Crystal	Space group	observed	Theory	Mean atomic volume [Å3/atom]
AuKP2	C2/c, monoclinic	-	DFT (r2SCAN)	24.2
vacancy-ordered double perovskite rubidium hexaiodoplatinate(IV)	-	volume 39.20 Å³/atom (diffraction)	r2SCAN+rVV10	38.8
MnRuTa2	Fm-3m, cubic	-	DFT (r2SCAN)	14.9
VIrPt2	Ama2	-	DFT (r2SCAN)	14.4